trigonal BiGaTeO₆ in P312 / r2SCAN meta-GGA / lattice thermal conductivity in its best direction at 300 K by the Boltzmann equation in r2SCAN: 5.96 W/(m K)
rhombohedral MgZnTeSe in R3m / r2SCAN+rVV10 / lattice thermal conductivity in its best direction at 300 K by the Boltzmann equation in r2SCAN: 14.97 W/(m K)
orthorhombic MgCdSe₂ in Pna2₁, temperature: 300 / r2SCAN+rVV10 / lattice thermal conductivity in its best direction at 300 K by the Boltzmann equation in r2SCAN: 4.73 W/(m K) / mean lattice thermal conductivity with one isotope of each element at 300 K by the Boltzmann equation in r2SCAN: 4.34 W/(m K) / share of the heat-carrying phonons' scattering that is by four-phonon collisions at 300 K by the Boltzmann equation in r2SCAN: 17.6 % / free path beyond which half of the heat is carried at 300 K by the Boltzmann equation in r2SCAN: 112.9 nm / lattice thermal conductivity along a at 300 K by the Boltzmann equation in r2SCAN: 3.91 W/(m K) / lattice thermal conductivity along b at 300 K by the Boltzmann equation in r2SCAN: 4.12 W/(m K)
rhombohedral CaBi₂Te₄ in R3̄m / r2SCAN+rVV10 / lattice thermal conductivity in its best direction at 300 K by the Boltzmann equation in r2SCAN: 2.74 W/(m K)
BiTiNbO6 in P1 / r2SCAN meta-GGA / lattice thermal conductivity in its best direction at 300 K by the Boltzmann equation in r2SCAN: 3.23 W/(m K)
CsV3O8 in P21/m / r2SCAN+rVV10 / lattice thermal conductivity in its best direction at 300 K by the Boltzmann equation in r2SCAN: 2.65 W/(m K)
orthorhombic Zn₂BeO₃ in Cmc2₁, temperature: 300 / r2SCAN+rVV10 / lattice thermal conductivity in its best direction at 300 K by the Boltzmann equation in r2SCAN: 22.48 W/(m K) / mean lattice thermal conductivity with one isotope of each element at 300 K by the Boltzmann equation in r2SCAN: 22.21 W/(m K) / share of the heat-carrying phonons' scattering that is by four-phonon collisions at 300 K by the Boltzmann equation in r2SCAN: 5.4 % / free path beyond which half of the heat is carried at 300 K by the Boltzmann equation in r2SCAN: 164.5 nm / lattice thermal conductivity along a at 300 K by the Boltzmann equation in r2SCAN: 18.86 W/(m K) / lattice thermal conductivity along b at 300 K by the Boltzmann equation in r2SCAN: 21.18 W/(m K)
BiIrS in P213 / r2SCAN meta-GGA / lattice thermal conductivity in its best direction at 300 K by the Boltzmann equation in r2SCAN: 16.03 W/(m K)
rhombohedral GaSiTe in R3̄m / r2SCAN+rVV10 / lattice thermal conductivity in its best direction at 300 K by the Boltzmann equation in r2SCAN: 33.66 W/(m K)
chalcopyrite copper gallium sulfide, temperature: 300 / r2SCAN+rVV10 / lattice thermal conductivity in its best direction at 300 K by the Boltzmann equation in r2SCAN: 13.50 W/(m K) / mean lattice thermal conductivity with one isotope of each element at 300 K by the Boltzmann equation in r2SCAN: 12.57 W/(m K) / share of the heat-carrying phonons' scattering that is by four-phonon collisions at 300 K by the Boltzmann equation in r2SCAN: 14.7 % / free path beyond which half of the heat is carried at 300 K by the Boltzmann equation in r2SCAN: 224.9 nm / lattice thermal conductivity along a at 300 K by the Boltzmann equation in r2SCAN: 11.97 W/(m K) / lattice thermal conductivity along b at 300 K by the Boltzmann equation in r2SCAN: 11.97 W/(m K) [experiment: thermal conductivity 9.3 W/(m K) (295 K)]
tetragonal AgMg₂AlSe₄ in I4̄2m / r2SCAN+rVV10 / lattice thermal conductivity in its best direction at 300 K by the Boltzmann equation in r2SCAN: 2.59 W/(m K)
orthorhombic CdZn₂O₃ in Cmc2₁, temperature: 300 / r2SCAN meta-GGA / lattice thermal conductivity in its best direction at 300 K by the Boltzmann equation in r2SCAN: 13.52 W/(m K) / mean lattice thermal conductivity with one isotope of each element at 300 K by the Boltzmann equation in r2SCAN: 12.03 W/(m K) / share of the heat-carrying phonons' scattering that is by four-phonon collisions at 300 K by the Boltzmann equation in r2SCAN: 10.7 % / free path beyond which half of the heat is carried at 300 K by the Boltzmann equation in r2SCAN: 62.7 nm / lattice thermal conductivity along a at 300 K by the Boltzmann equation in r2SCAN: 9.90 W/(m K) / lattice thermal conductivity along b at 300 K by the Boltzmann equation in r2SCAN: 11.20 W/(m K)